Calculated properties

## CsW6O16F5 (P1)
HSE06+D3 results
theoretical least direct gap: 4.09 eV
theoretical band gap with spin-orbit coupling: 3.97 eV
density: 6.31 g/cm³
energy above competing phases: 69 meV/atom

## TlI-type SnS
HSE06+D3 results
theoretical least direct gap: 0.96 eV
theoretical band gap with spin-orbit coupling: 0.30 eV
density: 5.54 g/cm³
energy above competing phases: 17 meV/atom
measured: SnS (alpha-SnS, orthorhombic Pnma): smallest direct gap = 1.39 eV (single crystal, 27 K, spectroscopic ellipsometry); SnS (herzenbergite, Pnma): density = 5.197 g/cm³ (calculated from X-ray cell); SnS (orthorhombic distorted rocksalt): band gap = 1.1 eV

## Cu6Mg3Zn4Al4Se16 (No. 1)
DFT-HSE06 results
theoretical least direct gap: 1.86 eV

## CaC2-II
PBE0 results
theoretical least direct gap: 4.78 eV
density: 2.20 g/cm³
energy above competing phases: 89 meV/atom
measured: density = 2.17 g/cm³ (II, X-ray density)

## Mg4Ni3Ga2O10 (No. 5)
DFT-HSE06 results
theoretical least direct gap: 4.65 eV
density: 5.24 g/cm³

## Mg3WO6 (No. 148)
DFT-HSE06 results
theoretical least direct gap: 4.91 eV

## LaRhO3 (No. 63)
DFT-HSE06 results
theoretical least direct gap: 2.55 eV
theoretical band gap with spin-orbit coupling: 2.52 eV
density: 7.91 g/cm³
energy above competing phases: 71 meV/atom
measured: LaRhO3 (Pnma): band gap = 1.35 eV; LaRhO3 (perovskite, Pnma): band gap = 1.6 eV (approximate value), density = 7.866 g/cm³ (from unit-cell volume)

## RaTiN2 (P4/nmm)
DFT-HSE06 results
theoretical least direct gap: 2.00 eV
theoretical band gap with spin-orbit coupling: 1.46 eV

## ScGeSe3 (No. 148)
HSE06+D3 results
theoretical least direct gap: 1.92 eV
theoretical band gap with spin-orbit coupling: 1.62 eV
density: 5.02 g/cm³
energy above competing phases: 13 meV/atom

## OsTeSe (No. 198)
DFT-HSE06 results
theoretical least direct gap: 0.78 eV
theoretical band gap with spin-orbit coupling: 0.47 eV

## CsPmO2 (No. 194)
DFT-HSE06 results
remark: 4f levels left out
theoretical least direct gap: 4.34 eV
theoretical band gap with spin-orbit coupling: 4.22 eV

## Ba2Sr4Al3Sb3O18 (No. 164)
DFT-HSE06 results
theoretical least direct gap: 4.58 eV
theoretical band gap with spin-orbit coupling: 4.58 eV

## KP4N7 (Pnma)
DFT-HSE06 results
theoretical least direct gap: 5.41 eV

## Ba3Nb2VO9 (No. 164)
DFT-HSE06 results
theoretical least direct gap: 1.42 eV
theoretical band gap with spin-orbit coupling: 1.23 eV

## BiP7 (P213)
DFT-HSE06 results
theoretical least direct gap: 2.11 eV
theoretical band gap with spin-orbit coupling: 1.82 eV

## KB4CN3 (No. 194)
DFT-HSE06 results
theoretical least direct gap: 2.53 eV

## CaTa8O18F6 (No. 47)
DFT-HSE06 results
theoretical least direct gap: 4.27 eV

## HgW2S4 (No. 164)
DFT-HSE06 results
theoretical least direct gap: 0.27 eV

## CdSiN2 (No. 33)
DFT-HSE06 results
theoretical least direct gap: 3.34 eV
theoretical band gap with spin-orbit coupling: 2.81 eV

## InP3N6 (I-42d)
DFT-r2SCAN results
theoretical least direct gap: 3.67 eV

## GeSeS (No. 142)
DFT-HSE06 results
theoretical least direct gap: 2.87 eV

## SrTe2O7 (P212121)
DFT-HSE06 results
theoretical least direct gap: 3.43 eV

## NaBa6Nb(BO3)6 (No. 148)
DFT-HSE06 results
theoretical least direct gap: 4.44 eV

## Sr4Ga6O12(O2) (R3m)
DFT-HSE06 results
theoretical least direct gap: 4.11 eV
theoretical band gap with spin-orbit coupling: 4.09 eV
density: 4.04 g/cm³
energy above competing phases: 31 meV/atom